When SiGe (Imm2, orthorhombic) is calculated with DFT-PBEsol, the length of lattice vector a is 3.922 angstrom, the lattice parameter b is 3.924 angstrom, the lattice constant c is 27.62 angstrom, the volumetric mass density is 3.934 g/cm^3, the nearest-neighbor distance averaged over all atoms is 2.391 angstrom and the shortest Si–neighbor distance in the first coordination shell is 2.366 angstrom.
When LiCr3Zn2O8 (R-3m, rhombohedral) is calculated with PBE+U, the length of lattice vector a is 5.946 angstrom and the lattice constant c is 14.40 angstrom.
We ran DFT-PBE on LaMnGe3 (P63/mmc) and found that its length of lattice vector a is 6.224 angstrom and its lattice constant c is 5.751 angstrom.
When AlB3N4 (Imm2, orthorhombic) (at 1 gigapascals) is calculated with PBE+D3(BJ), the length of lattice vector a is 2.637 angstrom, the lattice parameter b is 12.34 angstrom, the lattice constant c is 4.704 angstrom, the volumetric mass density is 2.504 g/cm^3, the nearest-neighbor distance averaged over all atoms is 1.499 angstrom and the shortest Al–neighbor distance in the first coordination shell is 1.660 angstrom.
We ran DFT-PBE on SrFe2As2 (I4/mmm) (remark: doubtful) and found that its length of lattice vector a is 3.968 angstrom, its lattice constant c is 11.61 angstrom, its volumetric mass density is 6.341 g/cm^3 and its nearest-neighbor distance averaged over all atoms is 2.510 angstrom. Experiment gives it a = 3.92, c = 12.36 Å (tetragonal, 298 K) and a density of 6.098 g/cm³ (ThCr2Si2 type, single crystal, 250 K, single-crystal x-ray diffraction).
When YSc2GaN4 (I4/mmm, tetragonal) is calculated with DFT-PBEsol, the length of lattice vector a is 4.600 angstrom, the lattice constant c is 8.827 angstrom, the volumetric mass density is 5.416 g/cm^3 and the nearest-neighbor distance averaged over all atoms is 2.174 angstrom.
When Mg2Zn3O5 (Imm2, orthorhombic) is calculated with DFT-PBEsol, the length of lattice vector a is 3.233 angstrom, the lattice parameter b is 16.09 angstrom, the lattice constant c is 4.560 angstrom, the volumetric mass density is 4.548 g/cm^3, the nearest-neighbor distance averaged over all atoms is 1.970 angstrom and the shortest O–neighbor distance in the first coordination shell is 1.965 angstrom.
We ran DFT-PBE on Pr2Cr3Fe12Sn2 (R-3m, rhombohedral) and found that its length of lattice vector a is 8.760 angstrom and its lattice constant c is 12.77 angstrom.
When Ba2LaAg5S6 (C2/m, monoclinic) (+2.4% (001) biaxial strain) is calculated with DFT-PBEsol, the length of lattice vector a is 14.11 angstrom, the lattice parameter b is 4.326 angstrom, the lattice constant c is 10.84 angstrom, the volumetric mass density is 5.763 g/cm^3, the nearest-neighbor distance averaged over all atoms is 2.610 angstrom and the shortest Ag–neighbor distance in the first coordination shell is 2.392 angstrom. As measured, Ba2LaAg5S6 (C2/m) has a = 13.909, b = 4.229, c = 11.213 Å (single crystal, 115 K, single-crystal X-ray diffraction, on the paper's own axes).
We ran DFT-PBE on TiWN (P31m, trigonal) (-1.2% (0001) biaxial strain) and found that its length of lattice vector a is 5.078 angstrom, its lattice constant c is 4.858 angstrom, its volumetric mass density is 11.28 g/cm^3, its nearest-neighbor distance averaged over all atoms is 2.074 angstrom, its shortest W–neighbor distance in the first coordination shell is 2.066 angstrom and its distance from W to its farthest first-shell neighbor is 2.105 angstrom.
We ran rev-vdW-DF2 on CrPtS4 (P2/m, monoclinic) (-1.5% axial strain in the [001] direction) and found that its length of lattice vector a is 5.033 angstrom, its lattice parameter b is 3.513 angstrom, its lattice constant c is 5.903 angstrom, its volumetric mass density is 5.973 g/cm^3, its nearest-neighbor distance averaged over all atoms is 2.365 angstrom and its shortest S–neighbor distance in the first coordination shell is 2.351 angstrom.
We ran DFT-PBEsol on InVC2 (P63mc) and found that its length of lattice vector a is 3.417 angstrom, its lattice constant c is 10.79 angstrom, its volumetric mass density is 5.776 g/cm^3 and its nearest-neighbor distance averaged over all atoms is 1.945 angstrom.
When WMo2 (P-3m1) is calculated with DFT-PBE, the length of lattice vector a is 4.486 angstrom, the lattice constant c is 2.744 angstrom, the volumetric mass density is 13.05 g/cm^3 and the nearest-neighbor distance averaged over all atoms is 2.743 angstrom.
When SrHfNi2Sb4 (P4mm, tetragonal) (at 2 gigapascals) is calculated with DFT-PBE, the length of lattice vector a is 4.339 angstrom, the lattice constant c is 9.505 angstrom, the volumetric mass density is 8.078 g/cm^3, the nearest-neighbor distance averaged over all atoms is 2.808 angstrom and the mean bond length between the Ni site and its 4 nearest neighbours is 2.543 angstrom.
We ran DFT (LDA) on Hf3ZrO8 (P-4m2, tetragonal) and found that its length of lattice vector a is 3.536 angstrom, its lattice constant c is 10.17 angstrom, its volumetric mass density is 9.857 g/cm^3, its nearest-neighbor distance averaged over all atoms is 2.057 angstrom, its shortest Hf–neighbor distance in the first coordination shell is 2.054 angstrom and its distance from Hf to its farthest first-shell neighbor is 2.310 angstrom.
We ran DFT-PBE on In4P2AsSb (Pmm2) and found that its length of lattice vector a is 4.371 angstrom, its lattice parameter b is 4.371 angstrom, its lattice constant c is 12.37 angstrom, its volumetric mass density is 5.042 g/cm^3 and its nearest-neighbor distance averaged over all atoms is 2.655 angstrom.